As measured, AgAlS2 (I-42d) has a band gap of 3.13 eV (single crystal, room-temperature gap). When chalcopyrite AgAlS2 is calculated with AM05, the calculated direct gap Eg,dir is 2.109 eV.
We ran AM05 on PtPdSi2 (P4/mmm) and found that its calculated band gap is 0.0 eV.
We ran AM05 on hexagonal CInV2 (P63/mmc, #194) and found that its calculated band gap is 0.0 eV.
In experiments on AlCu (C2/m), the volume is 14.03 Å³/atom (diffraction). When η2-AlCu (C2/m, #12) is calculated with BLYP, the mean atomic volume is 15 Å3/atom.
We ran r²SCAN on monoclinic Al6TiW (C2/m, #12) and found that its mean atomic volume is 15 Å3/atom.
We ran PET-MAD-S 1.6 (machine-learned potential) on orthorhombic InMg3Sn4 (Pmmm, #47) and found that its ΔHf is 0.0 eV per atom.
We ran BLYP on cubic AlNTi3 (Pm-3m, #221) (uniaxial [001] strain of +3.6%) and found that its axial stress under uniaxial loading (tensile positive) is 1.474 GPa.
We ran GGA-PBEsol on tetragonal Co3PtSi4Zr2 (P-4m2, #115) and found that its elastic tensor component C33 is 317.1 GPa, its elastic tensor component C44 is 97.47 GPa, its ν (Hill average) is 0.311, its longitudinal wave velocity of the polycrystalline aggregate is 6.298 km/s, its polycrystalline transverse sound velocity is 3.300 km/s and its Debye temperature from elastic wave velocities is 458.8 K.
We ran GGA-PBEsol on NaCl-type BiLu (uniaxial [001] strain of -1%) (remark: without LO-TO splitting) and found that its top zone-centre optical mode is 129 1/cm.
When KBi2NbO6 (R3) is calculated with r²SCAN (remark: doubtful: two programs disagree under PBEsol), the electron band mass is 1.13 m0.
We ran MS0 on rhombohedral AuCa2ClO2 (R-3m, #166) (biaxial ε∥ = -1%, (0001) plane) and found that its electron band mass is 0.52 m0.
When monoclinic Ag2AuS2Tl (C2/c, #15) is calculated with r²SCAN, the electron band mass is 0.36 m0.
In the lab, CMo (Fm-3m) shows a band gap of 0 eV (NaCl type, a metal, no gap). We ran GW (G₀W₀@PBE) on cubic CMo (Fm-3m, #225) and found that its calculated band gap is 0.0 eV.
When LaAuCuGa2 (P4/nmm) (+1% biaxial strain in the (001) plane, other dimensions held) is calculated with GGA-PBEsol (remark: doubtful), the energy difference ΔE with respect to the unstrained lattice is 2.450 meV atom⁻¹.
When orthorhombic CoFe3Mn2Pt2 (Pmm2, #25) is calculated with GGA-PBEsol, the largest local magnetic moment (spin contribution) is 3.327 μB.
When hexagonal Hg2U (P6/mmm, #191) (biaxial ε∥ = +2.4%, (0001) plane) is calculated with PBEsol+SOC, the mean density of states in a window of roughly ±0.2 eV centred on EF is 1.597 states/eV per atom, the largest local magnetic moment (spin contribution) is 2.757 μB and the maximum absolute local orbital moment is 1.941 μB.
We ran GGA-PBEsol on hexagonal AsRh6Sn3Sr (P-6m2, #187) and found that its mean density of states in a window of roughly ±0.4 eV centred on EF is 0.442 states/eV per atom.
We ran r²SCAN on tetragonal O5PV (P4/nmm, #129) (starting from the P4/nmm structure) (remark: doubtful: two programs disagree under PBEsol) and found that its c lattice constant is 4.229 Å.
When Al2O4Zn spinel is calculated with GW (G₀W₀@r2SCAN), the calculated band gap is 6.9 eV.
When tetragonal Al2Ca2Cu5 (P4/mmm, #123) is calculated with GGA-PBEsol, the mean atomic volume is 17 Å3/atom.
We ran HSE on tetragonal Ag5Ni2RuTi2 (P4/mmm, #123) and found that its calculated band gap is 0.0 eV.
We ran GGA-PBEsol on hexagonal Ge6Ru6Ti (P6/mmm, #191) (in the TiCo6Ge6 lattice) and found that its mean density of states in a window of roughly ±0.4 eV centred on EF is 0.819 states/eV per atom, its spin polarization ratio near the Fermi energy is 0.68 % and its largest local magnetic moment (spin contribution) is 0.499 μB.
When C2Cl3N (P21/c) (at 1.5 GPa) is calculated with r2SCAN+rVV10+SOC, the harmonic average of the effective mass of holes over crystal directions is 2.677 m0.
We ran PET-OMat-S (machine-learned potential) on trigonal CoO6PdSr (P-31m, #162) (uniaxial [0001] strain of -2%) and found that its energy difference ΔE with respect to the unstrained lattice is 1.315 meV atom⁻¹ and its axial stress under uniaxial loading (tensile positive) is -1.548 GPa.